DFT results

In2O2(TeO3) (P21/c); r2SCAN for the defects, against the other code's G0W0 band edges; p-type doping limit above G0W0's valence-band top 2.49 eV; n-type doping limit below G0W0's conduction-band bottom 0.40 eV
SrSnS3 (Pnma); HSE06+D3; volume 22 Å³/atom
Tl2Hf5N3 (R-3m); DFT-r2SCAN; net moment 0.0 μB/atom
Er2CoAl4Ge2 (I4/mmm); DFT-r2SCAN; bulk modulus 102 GPa
NaBa2O (Cmme); DFT-r2SCAN; volume 45 Å³/atom
UZrC2 (R-3m); r2SCAN+rVV10; bulk modulus 158 GPa
Th4Pd15Zn (P4/mmm), (115) surface; PET-MAD; adsorption energy of whole H2 by a learned potential, which relaxed the structures -0.25 eV
La8Ti8Sb7PO48 (P312), (10-10) surface plane; DFT-r2SCAN (remark: may be polar); surface energy 1.5 J/m2
Zr7MoN8 (Fm-3m); r2SCAN+rVV10; net moment 0.0 μB/atom
Ti8N5 (P-4m2); r2SCAN+rVV10; shear modulus 107 GPa; Young's modulus 276 GPa
BaCu3O4 (Cmmm); DFT-r2SCAN; energy of formation -1.3 eV/atom
Fe5Co4Ge (C2/m); DFT-r2SCAN; energy of formation -0.2 eV/atom
CaMg31Ru32P32 (Cm); DFT-r2SCAN; density 5.93 g/cm³; energy above competing phases 12 meV/atom; cohesive energy 4.50 eV/atom; states at Fermi level 0.41 per eV per atom
ZnInAsSe (R3m); DFT-HSE06; complexity factor of the holes in HSE06 1.4; hole mass in HSE06, in the lightest direction 0.20 mₑ; hole mass in HSE06, in the heaviest direction 2.09 mₑ; least vertical distance from the holes' band to the next, near its edge, in HSE06 0.19 eV; assured complexity factor of the holes in HSE06 1.4; assured density-of-states mass of the holes in HSE06 0.35 mₑ
dithulium trisulfide (P21/m); DFT-r2SCAN; volume 22 Å³/atom; vs lab value: volume = 22.46 Å³/atom (diffraction)
Ca3Sb2O (Cmcm); r2SCAN+rVV10; net moment 0.0 μB/atom
Cs2Mo3O10 (C2/c); DFT-r2SCAN; bulk modulus 21 GPa
Ta3C (R-3m), dilute Se dopant; DFT-r2SCAN; heat of solution of Se on C's site 2.13 eV; heat of solution of Se on C's site at saturation 3.76 eV; change of volume by one atom of Se on C's site 13.6 Å³
Zr15WO32 (I-42m), (111) surface plane; DFT-r2SCAN; surface energy 1.3 J/m2
CeNi2Zn (P63/mmc), (0001) surface; DFT-r2SCAN; surface energy 1.2 J/m2
BaLu2O4 (Pnma), (001) surface plane; DFT-r2SCAN (remark: about 1.8 eV less on a face of like energy); semilocal electron affinity 1.29 eV; semilocal ionisation energy 4.83 eV
BaLa2Fe2O7 (I4/mmm); DFT-r2SCAN; elongation of the equilibrium shape 1; flatness of the equilibrium shape 1.04; share of the equilibrium shape on its main form of face 24 %; mean surface energy of the equilibrium shape 1.103 J/m²; formation energy of a 5 nm particle -2.716 eV per atom; sphericity of the equilibrium shape 0.94
Rb2TeSe4 (C2/m); r2SCAN+rVV10; shear modulus 12 GPa; Young's modulus 30 GPa
In31AlN32 (Pm-3m); r2SCANh; energy of formation 0.0 eV/atom